{"formula": "Hf3CN2", "sg": "P-3m1", "xc": "DFT-PBE", "lowest zone-center optical phonon frequency (negative if imaginary) [cm-1]": 99.22}
{"formula": "InGaN2", "sg": "P-4m2", "xc": "r2SCAN+D3(BJ)", "calculated VBM–CBM gap [eV]": 0.57, "experiment": "In0.5Ga0.5N (alloy, wurtzite, P63mc): band gap 1.75 eV (film, 295 K, optical absorption)"}
{"formula": "Cu2SrO3 (100)", "sg": "Cmmm", "case": "8.0 Å film", "xc": "DFT-PBE", "surface energy σ [J/m²]": 0.72}
{"formula": "HgIn2Te4", "sg": "I-42m", "xc": "DFT-r2SCAN", "Voigt–Reuss–Hill shear modulus [GPa]": 14.12, "E_Hill [GPa]": 36.01, "C11 [GPa]": 39.42, "C12 [GPa]": 25.32, "C13 [GPa]": 18.83, "C33 [GPa]": 36.56, "experiment": "C11 43.1 GPa (defect stannite, single crystal, ultrasonic pulse superposition), C12 25.4 GPa (defect stannite, single crystal, 77 K or room temperature, ultrasonic pulse superposition), C13 21.8 GPa (defect stannite, single crystal, 77 K or room temperature, ultrasonic pulse superposition), C33 44.7 GPa (defect stannite, single crystal, 77 K, ultrasonic)"}